| Crystal | Symmetry | System | Theory | Remark | Result | experiment |
|---|---|---|---|---|---|---|
| tetragonal VHf3CN3 | I4mm | +1% equibiaxial strain in (001), other strain components zero | DFT (PBE) | doubtful | electronic DOS in a window of about ±0.2 eV centered on the Fermi energy 0.465 states/eV per atom; E_strain 4.555 meV atom⁻¹; average in-plane normal stress (+ tensile, − compressive) 6.357 GPa | - |
| calcite-type ScBO3 | R-3c | at 3 GPa | PET-OMat-S (machine-learned potential) | - | cell volume per atom 10.1 Å³ per atom | ScBO3 (R-3c) at ambient pressure: volume = 9.93 Å³/atom (diffraction) |
| Nb2O5 | I4/mmm | - | DFT (PBE) | - | calculated band gap E_g 1.04 eV | Nb2O5 (amorphous): band gap = 3.4 eV |
| hexagonal SiGe | P63/mmc | - | r2SCAN meta-GGA | doubtful: it includes the strain energy of another functional's geometry | energy difference ΔE with respect to the P-3m1 phase 439.2 meV atom⁻¹ | - |
| anatase HfO2 | - | - | SevenNet-0+D3(BJ) (machine-learned potential) | - | E_form -3.61 eV/atom | HfO2 (phase not stated): formation enthalpy = -273.6 kcal/mol (298.15 K, combustion calorimetry) |
| orthorhombic Ag3Au | Cmmm | - | PET-OMat-S (machine-learned potential) | - | cell volume per atom 17.8 Å³ per atom | - |
| In3Ga4P7 | R3m | -1.5% biaxial strain in the (0001) plane | DFT (PBEsol) | - | E_strain 5.321 meV atom⁻¹; average in-plane normal stress (+ tensile, − compressive) -2.519 GPa | - |
| rhombohedral InSbSe2Te | R3m | - | DFT-LDA | without LO-TO splitting | highest-frequency Γ mode without LO–TO splitting 189 cm^-1 | - |
| tetragonal GeHfO4 | P-421m | - | RPBE | - | electron band mass 0.45 m_0 | - |
| GaAl3N4 | Pmm2 | - | PET-MAD-S 1.6 (machine-learned potential) | - | cell volume per atom 10.7 Å³ per atom | - |
| cubic WCoPb2S6 | Fm-3m | pressure: 8 GPa | AM05 | - | cell volume per atom 18.1 Å³ per atom | - |
| trigonal Ga2NSb | P3m1 | - | PET-OMAD-S (machine-learned potential) | - | E_form -0.12 eV/atom | - |
| W2MoReTe8 | Pm | - | PBE+D3(BJ) | - | lattice constant a 6.277 Å; unit-cell parameter b 3.441 Å; unit-cell edge length c 13.59 Å; theoretical density 9.478 g/cm^3; mean nearest-neighbour (NN) spacing 2.714 Å; lattice angle β of the conventional cell 94.47 ° | - |
| hcp Fe | - | ε_[11-20] = -1.5%, uniaxial | EAM (force field) | - | lowest Γ-point phonon frequency excluding acoustic modes (imaginary reported as negative) 92.66 cm^-1 | - |
| orthorhombic Ta3CB2 | Amm2 | - | DFT (PBEsol) | - | calculated band gap E_g 0.00 eV | - |
| monoclinic Cd4S2SeTe | Cm | ε_[010] = +3%, uniaxial | Stillinger-Weber (force field) | - | E_strain 5.663 meV atom⁻¹; uniaxial tensile stress (negative in compression) 2.192 GPa | - |
| rhombohedral Sn2GeSi5 | R3m | - | DFT (PBEsol) | - | lattice constant a 4.060 Å; unit-cell edge length c 79.69 Å; theoretical density 3.945 g/cm^3; mean nearest-neighbour (NN) spacing 2.423 Å; shortest Sn–neighbor distance in the first coordination shell 2.532 Å; distance from tin to the furthest atom in its first coordination sphere 2.644 Å | - |
| tetragonal Hg2BrI | I4mm | +3% equibiaxial strain in (110), other strain components zero | r2SCAN meta-GGA | - | electron band mass 0.38 m_0 | - |
| monoclinic TaNaS3 | Cc | pressure: 2 GPa | DFT (PBEsol) | - | cell volume per atom 19.8 Å³ per atom | - |
| tetragonal SnZrSrBaO6 | P42/mmc | - | r2SCAN meta-GGA | - | cell volume per atom 14.1 Å³ per atom | - |
| monoclinic HfZrSi4 | C2/m | - | LAK | - | electronic DOS in a window of about ±0.4 eV centered on the Fermi energy 0.264 states/eV per atom | - |
| rock-salt NaBr | Fm-3m | ε_biax = -0.75% in the (111) plane | GW (G0W0@PBE) | - | calculated band gap E_g 6.49 eV | unstrained NaBr (rock-salt, Fm-3m): band gap = 7.5 eV (approximate) |
| tetragonal Si5C3Ge2 | I-4m2 | pressure: 3 GPa | PET-OMAD-S (machine-learned potential) | - | cell volume per atom 13.6 Å³ per atom | - |
| Te-I | - | ε_biax = +3% in the (0001) plane | PBE+D3(BJ) | - | E_strain 7.058 meV atom⁻¹; average in-plane normal stress (+ tensile, − compressive) 1.115 GPa | - |
| orthorhombic IrRu2HfO8 | Pmmm | ε_biax = +3% in the (100) plane | r2SCAN meta-GGA | - | electronic DOS in a window of about ±0.4 eV centered on the Fermi energy 0.587 states/eV per atom | - |
| orthorhombic GaIn2PAs2 | Imm2 | - | DFT (PBEsol) | - | lattice constant a 4.134 Å; unit-cell parameter b 4.153 Å; unit-cell edge length c 17.71 Å; theoretical density 5.244 g/cm^3; mean nearest-neighbour (NN) spacing 2.514 Å | - |
| hexagonal InTe | P63/mmc | - | PBE+D3(BJ) | - | elastic constant C33 35.40 GPa; elastic constant C44 8.84 GPa | - |
| orthorhombic MoW | Pmm2 | ε_[010] = -1.2%, uniaxial | DFT (PBEsol) | - | electronic DOS in a window of about ±0.2 eV centered on the Fermi energy 0.546 states/eV per atom; uniaxial tensile stress (negative in compression) -4.066 GPa | - |
| trigonal Sn2NiCo | P-3m1 | - | DFT (PBEsol) | - | E_form -0.20 eV/atom | - |
| Hg10SSe8Te | Cm | - | Stillinger-Weber (force field) | - | cell volume per atom 28.3 Å³ per atom | - |
| trigonal AlBaSiH | P3m1 | -2.4% equibiaxial strain in (0001), other strain components zero | HSE06 hybrid DFT | - | calculated direct band gap 1.930 eV | - |
| omega-phase Ti | - | pressure: 2 GPa | PET-OMAD-S (machine-learned potential) | without LO-TO splitting | highest-frequency Γ mode without LO–TO splitting 209 cm^-1 | - |